Task: estimate the DFT (r2SCAN) result for orthorhombic Co2PdCu3Sn2 (space group Fmmm) (remark: doubtful).
Answer: net spin moment 0.39 μB per atom

Q: What does N12 give for the (100) surface of NpFe2Si2 (space group I4/mmm) (7.8 Å film) (remark: doubtful)?
A: The net spin moment is 0.36 μB per atom.

Task: estimate the hybrid DFT (HSE06) result for tetragonal RuCo4Cu4 (space group I4/mmm).
Answer: net spin moment 1.14 μB per atom

Task: estimate the N12 result for tetragonal NaMoIn2F6 (space group P4/mmm).
Answer: net spin moment 0.30 μB per atom

Task: estimate the DFT (r2SCAN) result for the (0001) rhombohedral TiCo3 surface (space group R-3m) (thickness t = 12.3 Å) (remark: doubtful).
Answer: net spin moment 0.74 μB per atom

Task: estimate the hybrid DFT (HSE06) result for the (110) monoclinic FeF2 surface (space group C2/m) (thickness t = 6.5 Å) (remark: not the ground state).
Answer: net spin moment 1.33 μB per atom

Task: estimate the DFT (PBEsol) result for EuPt2 (space group Fd-3m).
Answer: net spin moment 2.27 μB per atom
As measured, EuPt2 (Fd-3m) has a net moment of 2.33 μB/atom (by magnetisation measurements, on a single crystal).

Q: What does DFT (r2SCAN) give for the (100) surface of V2GeO6 (space group C2/m) (20.6 Å film)?
A: The net spin moment is 0.22 μB per atom.